MEAM (force field) predicts that iridium (uniaxially strained by -0.75% along [111]) has a volume of 14.1 Å³ per atom. As measured, unstrained Ir (Fm-3m) has a volume of 14.15 Å³/atom (diffraction).